Calculated properties

the Ti-Co-Ni compound TiCo3Ni2 in #38 was studied in PBEsol, where its volumetric mass density equals 8.611 g/cm³, its average nearest-neighbor distance equals 2.441 Å, its a equals 3.970 Å, its b-axis lattice constant equals 2.585 Å, its unit cell dimension c equals 12.85 Å and its mean bond length between the Ti site and its 12 nearest neighbours equals 2.517 Å. RuPtCuAl3 in Cmmm was studied in r2SCAN, where its a equals 4.143 Å, its b-axis lattice constant equals 12.47 Å, its unit cell dimension c equals 12.57 Å, its volumetric mass density equals 9.015 g/cm³ and its average nearest-neighbor distance equals 2.538 Å. Within MACE-MPA-0 (machine-learned potential), the barium yttrium titanium oxide BaYTi2O6 in #123 is found to have a second-order elastic constant C44 of 77.63 GPa, a Poisson's ratio (Voigt–Reuss–Hill average) of 0.287, a v_L (polycrystal) of 7.258 km s⁻¹, a polycrystalline shear wave velocity of 3.965 km s⁻¹ and an elastic Debye temperature θ_D of 568.0 K. NiCdF6 in R-3 (+1% uniaxial strain along [0001]) was studied in PET-OMat-S (machine-learned potential), where its volume equals 13 Å³ per atom. the vanadium sulfide VS2 in #186 was studied in r²SCAN+D3(BJ), where its volume equals 17 Å³ per atom. the Sc-Au-In compound Sc2Au2In3 in #12 was studied in PET-MAD-S 1.6 (machine-learned potential), where its volume equals 22 Å³ per atom. Within HSE06, CuBS2 in I-42d is found to have an a of 5.025 Å, a unit cell dimension c of 8.948 Å, a volumetric mass density of 4.072 g/cm³, an average nearest-neighbor distance of 2.025 Å, a minimum first-shell distance around S of 1.938 Å and a longest S bond length in the first coordination shell of 1.938 Å. Experimentally, it has a = 5.044, c = 8.947 Å (powder X-ray diffraction). Within RPA@r²SCAN, Sc2GeN in #194 is found to have an E_form of -1.4 eV per atom. Pb4CdS3Se2 in I4/mmm (-1.2% uniaxial strain along [001]) was studied in r2SCAN, where its strain-induced change in total energy equals 1.391 meV/atom and its σ (uniaxial, tension positive) equals -1.351 GPa. Within HSE06, NbNaI5Cl in #1 is found to have a theoretical E_g of 1.2 eV. Within r2SCAN, Nb3CrAl2C2 in P3m1 is found to have a second-order elastic constant C33 of 304.7 GPa, a second-order elastic constant C44 of 147.9 GPa, a Poisson's ratio (Voigt–Reuss–Hill average) of 0.233, a v_L (polycrystal) of 7.478 km s⁻¹, a polycrystalline shear wave velocity of 4.415 km s⁻¹ and an elastic Debye temperature θ_D of 609.0 K. Within PBEsol, cadmium dolomite (CdMgC2O6) (-3% [11-20] uniaxial strain) is found to have a volume of 10 Å³ per atom. As measured, unstrained CdMgC2O6 (R-3) has a volume of 10.30 Å³/atom (diffraction).